First-principles data

boron nitride [P-6m2]
functional: r2SCAN+rVV10
minimum optical phonon frequency ω<sub>min</sub> at the Γ point (imaginary modes negative): 46.99 cm-1

Hg2AsCl [R3m]
functional: PBE
formation energy: -0.2 eV per atom

ordered Cd<sub>0.75</sub>Zn<sub>0.25</sub>Se [P3m1]
functional: Stillinger-Weber (force field)
volume per atom: 26 Å³/atom

RuCoAgAl [F-43m]
functional: SevenNet-0 (machine-learned potential)
formation energy: 0.2 eV per atom

KNbO3 [Pm-3m], +2% biaxial strain in the (001) plane, other dimensions held
functional: LAK
total energy per atom referenced to zero strain: 13.55 meV atom⁻¹
direction-averaged in-plane stress σ<sub>ip</sub> (positive for tension): 8.582 GPa

Pb<sub>2</sub>MnHgO<sub>4</sub> [P4/mmm], at 2.5 GPa
functional: PBE
magnetization M: 0.0 μB/atom

NbW<sub>3</sub>S<sub>7</sub>Se [Pm], +2% biaxial strain in the (001) plane
functional: PBE+D3(BJ)
volume per atom: 19 Å³/atom

GaSBr [Pmmn], -1.2% uniaxial strain along [010]
functional: PBE+D3(BJ)
maximum first-shell bond length around sulfur: 2.508 Å
⟨ε<sub>⊥</sub>⟩: 0.558 %

Ga<sub>3</sub>Se<sub>2</sub>S, 2D sheet, -1.5% biaxial strain in its plane
functional: AM05
ionisation energy: 5.9 eV

Pb<sub>2</sub>CO<sub>2</sub> [I-4m2]
functional: PBE+D3(BJ)
density: 9.284 g/cm³
average nearest-neighbor distance ⟨d<sub>NN</sub>⟩: 2.159 Å
unit-cell edge length a: 3.676 Å
cell length c: 12.14 Å
average distance from the Pb site to its 4 nearest neighbors: 2.199 Å

Sr<sub>2</sub>PdO<sub>3</sub> [Immm], -1.5% biaxial strain in the (100) plane
functional: MACE-MPA-0 (machine-learned potential)
minimum optical phonon frequency ω<sub>min</sub> at the Γ point (imaginary modes negative): -103.8 cm-1

SnReS<sub>4</sub> [P-6m2]
functional: LDA
remark: doubtful: it includes the strain energy of another functional's geometry
formation energy: -0.3 eV per atom

WMoS<sub>2</sub>Se<sub>2</sub> [P-6m2]
functional: r2SCAN+D3(BJ)-ATM
c<sub>13</sub>: 9.31 GPa
c<sub>33</sub>: 43.49 GPa
c<sub>44</sub>: 14.08 GPa
Hill-averaged Poisson ratio: 0.214

PbFe<sub>2</sub>OS<sub>2</sub> [Pmmn]
functional: SCAN
electronic density of states near the Fermi level (within about 0.4 eV): 0.421 states/eV per atom
electron spin polarization in an energy window around E<sub>F</sub>: -36.86 %
largest single-site spin moment (m<sub>max</sub>): 3.358 μ_B

Na2OsO4 [P-62m], -1.2% biaxial strain in the (0001) plane
functional: PBE
strain along the (0001) plane normal: 0.386 %

LiCr3Mn2O8 [R-3m]
functional: PBE+U
magnetization M: 1.2 μB/atom

SnSi7Ge8 [Cm], -2.4% biaxial strain in the (100) plane
functional: GFN1-xTB (tight binding)
remark: doubtful: the gap is so narrow that the bands may be crossed or inverted
calculated direct band gap: 0.335 eV

Rb<sub>2</sub>Pd<sub>3</sub>Te<sub>4</sub> [Fddd], +2% uniaxial strain along [100]
functional: PBE
volume per atom: 33 Å³/atom

CaMgOS [R3m]
functional: PBEsol
formation energy: -2.2 eV per atom

Zn<sub>3</sub>Bi<sub>2</sub>S<sub>2</sub>Cl<sub>8</sub> [C2/m], -1.5% biaxial strain in the (001) plane, other dimensions held
functional: PBE+D3(BJ)
total energy per atom referenced to zero strain: 4.233 meV atom⁻¹
direction-averaged in-plane stress σ<sub>ip</sub> (positive for tension): -1.452 GPa

ordered W<sub>0.5</sub>Mo<sub>0.5</sub>O<sub>3</sub> [P4cc], -2.25% biaxial strain in the (001) plane
functional: PBEsol
remark: doubtful
electron effective mass: 0.26 m_0

WSSe, 2D sheet
functional: PBE
unit-cell edge length a: 3.253 Å
average nearest-neighbor distance ⟨d<sub>NN</sub>⟩: 2.465 Å
thickness between the outermost atoms: 3.250 Å

ScHfCu<sub>2</sub> [P4/mmm], +1% uniaxial strain along [100], other dimensions held
functional: AM05
electronic density of states near the Fermi level (within about 0.2 eV): 1.130 states/eV per atom

HfSeO, sheet
functional: HSE06@PBE
remark: doubtful
ionisation energy: 3.9 eV

RuCo<sub>3</sub>NiSi<sub>10</sub> [Cm], at 12 GPa
functional: rev-vdW-DF2
electronic density of states near the Fermi level (within about 0.4 eV): 0.322 states/eV per atom

rock salt lithium chloride [Fm-3m]
functional: PBEsol
density: 2.170 g/cm³
average nearest-neighbor distance ⟨d<sub>NN</sub>⟩: 2.531 Å
unit-cell edge length a: 5.063 Å
average distance from the Li site to its 6 nearest neighbors: 2.531 Å
lab value: density 2.07 g/cm³ (cubic, 298 K), a = 5.143 Å (X-ray diffraction)

ScPb<sub>2</sub>PS<sub>6</sub> [Fm-3m], at 8 GPa
functional: vdW-DF2
electronic density of states near the Fermi level (within about 0.2 eV): 0.524 states/eV per atom

GdCo<sub>3</sub>B<sub>2</sub> [P6/mmm], +1.5% uniaxial strain along [0001]
functional: r²SCAN
magnetization M: 1.3 μB/atom
lab value: GdCo3B2 (P6/mmm): net moment 1.09 μB/atom (extrapolated to 0 K and infinite field, at 4.2 K, by magnetometry, on a polycrystal)

InSb<sub>3</sub>Se<sub>3</sub>Te<sub>3</sub> [Cm]
functional: PET-OMAD-S (machine-learned potential)
remark: doubtful: it includes the strain energy of another functional's geometry
formation energy: -0.2 eV per atom

cubic LaAlO3 [Pm-3m], +1.5% biaxial strain in the (001) plane
functional: LDA
total energy per atom referenced to zero strain: 5.880 meV atom⁻¹
direction-averaged in-plane stress σ<sub>ip</sub> (positive for tension): 6.016 GPa

cubic niobium nitride, at 9 GPa
functional: PBEsol
bulk modulus K: 374 GPa
lab value: NbN (Fm-3m) at ambient pressure: bulk modulus 348 GPa

titanium tetrachloride [P2/c]
functional: PBE+D3(BJ)
volume per atom: 25 Å³/atom
lab value: TiCl4 (P21/c): volume 29.62 Å³/atom (150 K, diffraction)